Computed values

compound	symmetry	case	functional	result	experiment
MoSiC2	R3m	-	DFT-PBEsol	elastic stiffness c13 121.2 GPa; elastic stiffness c33 434.3 GPa; elastic stiffness c44 73.38 GPa; intraband plasma frequency ωp (isotropic average) 3.124 eV; ab-plane unscreened plasma frequency 3.442 eV; c-axis unscreened plasma energy 2.362 eV	-
AlBNSb	R3m	-	DFT-PBEsol	elastic stiffness c13 54.48 GPa; elastic stiffness c33 258.7 GPa; elastic stiffness c44 37.82 GPa; Poisson's ratio νH in the Hill approximation 0.284; longitudinal sound velocity vl (polycrystalline) 6.218 km s⁻¹; polycrystalline transverse sound velocity 3.415 km s⁻¹	-
α-GeTe	-	-	DFT-PBEsol	elastic stiffness c13 25.82 GPa; elastic stiffness c33 56.64 GPa; elastic stiffness c44 40.90 GPa; Poisson's ratio νH in the Hill approximation 0.198; longitudinal sound velocity vl (polycrystalline) 3.733 km s⁻¹; polycrystalline transverse sound velocity 2.290 km s⁻¹	Poisson's ratio 0.27 (resonant ultrasound spectroscopy at room temperature), longitudinal speed of sound 3437 m/s, or 3.437 km/s, transverse speed of sound 1.8 km/s (polycrystal, resonant ultrasound spectroscopy)
hexagonal NbTiN2	P-6m2, no. 187	-	DFT-PBEsol	elastic stiffness c13 157.7 GPa; elastic stiffness c33 653.9 GPa; elastic stiffness c44 125.4 GPa; intraband plasma frequency ωp (isotropic average) 4.368 eV; ab-plane unscreened plasma frequency 3.533 eV; c-axis unscreened plasma energy 5.681 eV	Ti0.5Nb0.5N (alloy, Fm-3m): plasma energy 8.67 eV (film, ellipsometry), plasma energy 8.57 eV (film, ellipsometry)
D022 TiAl3	-	at 6 GPa	DFT-PBEsol	elastic stiffness c13 64.80 GPa; elastic stiffness c33 265.5 GPa; elastic stiffness c44 113.8 GPa; Poisson's ratio νH in the Hill approximation 0.192; longitudinal sound velocity vl (polycrystalline) 8.724 km s⁻¹; polycrystalline transverse sound velocity 5.384 km s⁻¹	TiAl3 (tetragonal, I4/mmm) at ambient pressure: C13 45.5 GPa (single crystal), C33 217.5 GPa (single crystal), C44 92 GPa (single crystal); TiAl3 (I4/mmm) at ambient pressure: Poisson's ratio 0.16 (single crystal)
tetragonal NbSiC2	P-4m2, no. 115	-	DFT-PBEsol	elastic stiffness c13 150.1 GPa; elastic stiffness c33 318.0 GPa; elastic stiffness c44 53.54 GPa; Poisson's ratio νH in the Hill approximation 0.393; longitudinal sound velocity vl (polycrystalline) 7.248 km s⁻¹; polycrystalline transverse sound velocity 3.044 km s⁻¹	-
γ-TiAl	P4/mmm, no. 123	at 2 GPa	DFT-PBEsol	elastic stiffness c13 99.13 GPa; elastic stiffness c33 182.7 GPa; elastic stiffness c44 126.1 GPa; Poisson's ratio νH in the Hill approximation 0.260; longitudinal sound velocity vl (polycrystalline) 7.507 km s⁻¹; polycrystalline transverse sound velocity 4.273 km s⁻¹	TiAl (γ, P4/mmm) at ambient pressure: Poisson's ratio 0.238
bct Sn	I4/mmm, no. 139	-	DFT-r2SCAN	elastic stiffness c13 50.05 GPa; elastic stiffness c33 46.68 GPa; elastic stiffness c44 19.77 GPa; intraband plasma frequency ωp (isotropic average) 11.40 eV; ab-plane unscreened plasma frequency 11.54 eV; c-axis unscreened plasma energy 11.12 eV	-
YScAl2N4	R-3m	-	DFT-PBEsol	elastic stiffness c13 96.68 GPa; elastic stiffness c33 463.4 GPa; elastic stiffness c44 123.0 GPa; Poisson's ratio νH in the Hill approximation 0.251; longitudinal sound velocity vl (polycrystalline) 8.928 km s⁻¹; polycrystalline transverse sound velocity 5.151 km s⁻¹	-
trigonal TiMoN	P3m1, no. 156	-	DFT-r2SCAN	elastic stiffness c13 163.6 GPa; elastic stiffness c33 443.7 GPa; elastic stiffness c44 102.3 GPa; intraband plasma frequency ωp (isotropic average) 4.992 eV; ab-plane unscreened plasma frequency 4.864 eV; c-axis unscreened plasma energy 5.237 eV	-
trigonal SbCuS2	P3m1, no. 156	-	DFT-PBEsol	elastic stiffness c13 57.88 GPa; elastic stiffness c33 132.2 GPa; elastic stiffness c44 26.00 GPa; Poisson's ratio νH in the Hill approximation 0.334; longitudinal sound velocity vl (polycrystalline) 4.865 km s⁻¹; polycrystalline transverse sound velocity 2.430 km s⁻¹	SbCuS2 (Pnma): longitudinal speed of sound 3.13 km/s (single crystal, ultrasound)
hcp Mg	P63/mmc, no. 194	-	DFT-PBEsol	elastic stiffness c13 21.98 GPa; elastic stiffness c33 73.25 GPa; elastic stiffness c44 19.88 GPa; Poisson's ratio νH in the Hill approximation 0.275; longitudinal sound velocity vl (polycrystalline) 6.017 km s⁻¹; polycrystalline transverse sound velocity 3.351 km s⁻¹	C13 21.7 GPa, C33 61.7 GPa (experimental value quoted from the AIP Handbook), C44 16.4 GPa (hcp, single crystal), Poisson's ratio 0.291, longitudinal speed of sound 5790 m/s (ultrasonic), transverse speed of sound 3.05 km/s (drawn, annealed)